Computed values

- ordered GeS1.5Se0.5 (P3m1): DFT-LDA atomic volume 19.3 Å3/atom
- monoclinic KO3Cl (P21/m): LAK atomic volume 16.2 Å3/atom; vs experiment: volume 17.05 Å³/atom (diffraction)
- cubic perovskite barium tin oxide, ε_[111] = +1%, uniaxial: DFT (PBEsol) atomic volume 14.1 Å3/atom; vs experiment: unstrained BaSnO3 (Pm-3m): volume 13.87 Å³/atom (diffraction)
- ordered W0.5Mo0.5Te2 (P-6m2): DFT-LDA atomic volume 23.8 Å3/atom
- CsCl-type CaPd (Pm-3m): DFT (PBE) atomic volume 22.1 Å3/atom
- cubic LAO (Pm-3m), ε_[110] = +1.5%, uniaxial: DFT (PBEsol) atomic volume 10.8 Å3/atom; vs experiment: unstrained LaAlO3 (Pm-3m): volume 11.08 Å³/atom (diffraction)
- HfNbTi2Si4 (Pmmm), ε_biax = +2% in the (001) plane: DFT (PBEsol) atomic volume 15.5 Å3/atom
- Pt6Si2Ge (P-6): PET-OMat-S (machine-learned potential) atomic volume 15.2 Å3/atom
- NiFe (Cm): DFT (PBE) atomic volume 11.3 Å3/atom; vs experiment: NiFe (P4/mmm): volume 11.49 Å³/atom (diffraction)
- tetragonal BFO: rev-vdW-DF2 (remark: not the ground state) atomic volume 13.4 Å3/atom; vs experiment: BiFeO3 (R3c): volume 12.47 Å³/atom (295 K, diffraction)
- nickel nitride (P6322), ε_biax = +2% in the (0001) plane: r2SCAN meta-GGA atomic volume 9.8 Å3/atom
- fluorite calcium fluoride: r²SCAN+rVV10 atomic volume 13.3 Å3/atom; vs experiment: volume 13.59 Å³/atom (diffraction)